Calculated properties

Y3Ni3C2 [P-4m2]
functional: r2SCAN meta-GGA
volume: 16.4 Å³/atom

YBr3Cl2O4 [P2/c, #13]
functional: r²SCAN+rVV10
volume: 20.8 Å³/atom

Tl2Pd3Ba [P6mm, #183]
functional: r2SCAN meta-GGA
volume: 22.8 Å³/atom

Ni2B (dinickel boride) [I4/mcm, #140]
functional: r2SCAN meta-GGA
volume: 8.5 Å³/atom
observed: volume = 8.82 Å³/atom (diffraction)

Ge2I3Cl [P3m1]
functional: r²SCAN+D4
volume: 33.6 Å³/atom

NaHf3P4 [R-3m]
functional: r2SCAN meta-GGA
volume: 19.5 Å³/atom

Re2H [P-3m1, #164]
functional: r2SCAN meta-GGA
volume: 10.3 Å³/atom

Nb3CP [Cmcm, #63]
functional: r2SCAN meta-GGA
volume: 14.1 Å³/atom

GaInZnSe4 [R3m, #160]
functional: r2SCAN meta-GGA
volume: 25.2 Å³/atom

IrPtB [P-3m1]
functional: r²SCAN+D4
volume: 12.1 Å³/atom

CuPS [C2221]
functional: r2SCAN meta-GGA
volume: 17.2 Å³/atom

BaCu2GeSe4 [I222]
functional: r2SCAN meta-GGA
volume: 26.1 Å³/atom

Pa3LiS8 [Amm2, #38]
functional: r²SCAN+rVV10
volume: 25.7 Å³/atom

La2NCl3 [Ibam, #72]
functional: r2SCAN meta-GGA
volume: 24.7 Å³/atom

Bi3Na2K [Pmmm, #47]
functional: r²SCAN+rVV10
volume: 30.2 Å³/atom

ThTiBr8 [P-43m]
functional: r²SCAN+rVV10
volume: 44.1 Å³/atom

Mg2PtSi [P63/mmc]
functional: r2SCAN meta-GGA
volume: 16.9 Å³/atom
observed: volume = 16.73 Å³/atom (diffraction)

SnNaSbTe3 [P3m1, #156]
functional: r²SCAN+rVV10
volume: 31.5 Å³/atom

K2NaAlH6 [Fm-3m]
functional: r2SCAN meta-GGA
volume: 13.0 Å³/atom

CaCs4F6 [R-3, #148]
functional: r2SCAN meta-GGA
volume: 25.5 Å³/atom

Tc2MoTi [Fm-3m, #225]
functional: r2SCAN meta-GGA
volume: 14.8 Å³/atom

Ga2ZnCa2Si [P-6m2, #187]
functional: r2SCAN meta-GGA
volume: 21.9 Å³/atom

TaTe3 [P21/m, #11]
functional: optB86b-vdW
volume: 27.7 Å³/atom

rocksalt lanthanum antimonide [Fm-3m, #225]
functional: r²SCAN+rVV10
volume: 34.9 Å³/atom
observed: volume = 34.17 Å³/atom (diffraction)

TiGeO3 [R-3, #148]
functional: r2SCAN meta-GGA
volume: 14.6 Å³/atom

TcTa2SbS6 [C2/m, #12]
functional: optB86b-vdW
volume: 20.1 Å³/atom

LaAgOTe [P4/nmm, #129]
functional: GGA-PBE
volume: 22.6 Å³/atom

Ga13Sb10H3Te3 [Cm, #8]
functional: r²SCAN+D4
volume: 27.3 Å³/atom

monoclinic GeP [C2/m]
functional: r²SCAN+rVV10
volume: 21.4 Å³/atom
observed: volume = 20.75 Å³/atom (90 K, diffraction)

cristobalite-like germanium diselenide [I-42d, #122]
functional: r²SCAN+D4
volume: 27.3 Å³/atom

PaNdO4 [I41/amd, #141]
functional: r2SCAN meta-GGA
volume: 13.7 Å³/atom

Zr2SeS2 [C2/m]
functional: GGA-PBEsol
volume: 20.5 Å³/atom